Compound, Symmetry, System, Functional, Atomic volume [Å3/atom], measured
CaNdMg4Sb4, P-3m1, -, r²SCAN+rVV10, 28, -
trigonal CrBe4Al intermetallic, P3m1, -, PBEsol, 9, -
orthorhombic ZrTi2Al intermetallic, Cmcm, -, PBE, 18, -
rhombohedral radium tin chloride RaSnCl6, R-3, -, r²SCAN+rVV10, 26, -
cubic cesium rhodium chloride CsRhCl3, Pm-3m, -, r²SCAN+rVV10, 24, -
Co2IO6, P312, -, r²SCAN, 10, -
Ca9Ag2Zn7, P2/m, -, r²SCAN, 28, -
LiRhCd2, Fm-3m, -, r²SCAN, 17, -
tetragonal rubidium copper manganese fluoride Rb2CuMnF6, I4/mmm, -, r²SCAN+U, 15, -
half-Heusler BiPdLa, -, -, r²SCAN, 28, -
tetragonal potassium thallium nickel chloride K2Tl2Ni3Cl10, I4/mmm, -, r²SCAN+U, 24, -
tetragonal barium tungstate (BaWO4), I41/amd, -, r²SCAN, 19, -
hexagonal NaAu5 intermetallic, P6/mmm, -, r²SCAN, 20, -
orthorhombic VWNi4 intermetallic, Pmmm, -, r²SCAN, 12, -
Cs2AuO2I, Cmcm, -, r²SCAN, 39, -
tetragonal Cs2TlIn2 intermetallic, I4/mmm, -, PBE, 43, -
D024 HfPt3, P63/mmc, no spin, PBE, 16, HfPt3 (P63/mmc): volume = 15.83 Å³/atom (diffraction)
cubic rubidium manganese fluoride RbMnF6, Fm-3m, -, r²SCAN+U, 24, -
Be3P4O13, P41212, -, r²SCAN, 12, -
Cs2PdI4Br2, I4/mmm, -, r²SCAN+rVV10, 38, -
tetragonal ordered Cs0.25Li0.75Cl, I-4m2, -, r²SCAN+rVV10, 24, -
Cu3MnSeS3, R3m, -, r²SCAN+rVV10, 20, -
rhombohedral thallium molybdenum fluoride Tl3Mo2F9, R3m, -, r²SCAN+U, 18, -
BaAuSeF, Cmme, -, HSE06, 24, -